Calculated properties

rhombohedral Ag₂SiTeO₆ [R3] / DFT (PBEsol) / electron effective mass: 0.27 electron masses
monoclinic VZn₂Ga [C2/m] / DFT (PBEsol) / calculated band gap: 0.00 eV
CsCl-type CsI [Pm-3m] / r2SCANh / calculated band gap: 5.02 eV; vs expt.: band gap 6.2 eV
trigonal RbGeSbBr₆ [P312] / DFT (PBEsol) / elastic constant C33: 9.39 GPa / elastic constant C44: 5.11 GPa / Poisson's ratio (Hill average): 0.344 / longitudinal speed of sound in a polycrystal: 2.099 km/s / transverse speed of sound in a polycrystal: 1.023 km/s / elastic Debye temperature: 102.2 K
orthorhombic ordered AlP₀.₂₅As₀.₇₅ [Pmm2], -4.5% [001] uniaxial strain / SOGGA11-X / calculated smallest direct gap: 3.470 eV
orthorhombic Ni₂CoIn₃ [Cmmm], using the Ni₂AuIn₃ cell parameters / DFT-LDA / magnetic moment: 0.09 μB per atom
trigonal Mg₂ZnAs₂ [P3m1], -1.5% (0001) biaxial strain / HSE06 hybrid DFT / calculated band gap: 1.21 eV
orthorhombic IrCoCu₂Al₄ [Cmm2] / PET-OMat-S (machine-learned potential) / shear modulus (Hill average): 82.62 GPa / Young's modulus (Hill average): 210.8 GPa / Poisson's ratio (Hill average): 0.276 / longitudinal speed of sound in a polycrystal: 5.887 km/s / transverse speed of sound in a polycrystal: 3.277 km/s / elastic Debye temperature: 460.7 K